Formula	Symmetry	Functional	Remark	Result	observed
ZrO2	Pmma	PBE	-	atomic volume 22.7 Å^3/atom	ZrO2 (P21/c): volume 11.70 Å³/atom (diffraction)
Ra4SrUO8	C2/m	r2SCAN	-	volumetric mass density 8.00 g/cm3; E_compound − E_competing phases 16 meV atom⁻¹; E_coh per atom 5.61 eV atom⁻¹	-
AgRhF6	P4_2/mcm	r2SCAN+rVV10	-	theoretical E_g 0.00 eV	-
Mg2NBr	R-3m	HSE06	-	theoretical minimum direct band gap 3.35 eV	-
LiLaBi2	P4/nmm	PBE	-	atomic volume 28.6 Å^3/atom	-
RbPrSe2	P6_3/mmc	PBE	-	atomic volume 33.9 Å^3/atom	RbPrSe2 (R-3m): volume 32.34 Å³/atom (153 K, diffraction)
BaTiF5	P2_12_12_1	r2SCAN	-	maximum local magnetic moment 0.68 Bohr magnetons; μ_0M 0.00 T; energy of the lowest non-ferromagnetic order relative to the ferromagnetic state -1 meV per magnetic atom	-
γ-Ti3O5	-	r2SCAN+U	-	volumetric mass density 4.26 g/cm3	density 4.35 g/cm³ (γ, monoclinic, X-ray density)
YCrN2	R-3m	r2SCAN	-	theoretical E_g 1.41 eV	-
KAsO2	Pbcm	r2SCAN	-	theoretical E_g 4.25 eV	-
alpha-Fe2O3	R-3c	r2SCAN+U	-	maximum altermagnetic spin splitting 0.42 eV; average AM spin splitting 0.070 eV; energy of the lowest non-altermagnetic order relative to the lowest altermagnetic order 82.8 meV per magnetic atom	-
FePd5Si	P4/mmm	r2SCAN	the magnetic order is undecided	maximum local magnetic moment 3.63 Bohr magnetons; μ_0M 0.48 T; magnitude of the spin polarization at the Fermi level 1 %; energy of the lowest non-ferromagnetic order relative to the ferromagnetic state 3 meV per magnetic atom	-
Sr3AsS2	P-62m	HSEsol	-	heat of formation -1.86 eV atom⁻¹	-
Sc2GeF8	C2/m	r2SCAN+rVV10	-	volumetric mass density 3.18 g/cm3; E_compound − E_competing phases 24 meV atom⁻¹; E_coh per atom 5.48 eV atom⁻¹	-
Tl2HgF6	R-3m	r2SCAN	-	atomic volume 19.4 Å^3/atom	-
orthorhombic perovskite SrMoO3	Imma	r2SCAN	-	atomic volume 12.6 Å^3/atom	-
BaLaSc2O5	P4/mmm	PBE	-	atomic volume 15.0 Å^3/atom	-
NaAu(IO3)4	P1	r2SCAN	-	magnetization M 0.00 μ_B/atom	-
Cs3CoI5	P6_3	PBE	-	maximum local magnetic moment 2.30 Bohr magnetons; μ_0M 0.00 T; energy of the lowest non-ferromagnetic order relative to the ferromagnetic state -1 meV per magnetic atom	-
beta-SnS	-	optB86b-vdW	-	volumetric mass density 5.23 g/cm3; E_compound − E_competing phases 11 meV atom⁻¹	SnS (orthorhombic, Pnma): density 5.08 g/cm³
BaCa3B16O28	Pm	G0W0@r2SCAN, before the exciton	-	theoretical E_g (G0W0, no excitonic correction) 10.58 eV	-
ScMnIn	Imma	r2SCAN	-	magnetization M 0.00 μ_B/atom	-
Ir2B3	C2/m	r2SCAN	-	K_0 243 GPa	-
NaAgLuF5	C2221	r2SCAN	-	magnetization M 0.00 μ_B/atom	-
B2CO	I-4m2	r2SCAN	-	atomic volume 8.3 Å^3/atom	-
CoCl2	Fd-3m	r2SCAN+rVV10	-	atomic volume 20.4 Å^3/atom	CoCl2 (R-3m): volume 21.09 Å³/atom (diffraction)
Cr2VO6	P4_2/mnm	r2SCAN	-	volumetric mass density 4.84 g/cm3; E_coh per atom 5.55 eV atom⁻¹; density of states at the Fermi level 0.156 per eV per atom	-
CsCr2F6	P2_12_12_1	r2SCAN+U	-	magnetization M 0.00 μ_B/atom	-
K2NiF4	I4/mmm	r2SCAN	-	maximum local magnetic moment 1.69 Bohr magnetons; μ_0M 0.00 T; energy of the lowest non-ferromagnetic order relative to the ferromagnetic state -79 meV per magnetic atom	ordered moment 2 μB (K2NiF4 type, for Ni)
Cs3CrCl5	I4/mcm	PBE	-	heat of formation -1.65 eV atom⁻¹	-
sulvanite Cu3NbS4	P-43m	HSE06	-	theoretical E_g 2.63 eV	-
Cs2Tl2V3F13	P4/mmm	r2SCAN+U	-	magnetization M 0.00 μ_B/atom	-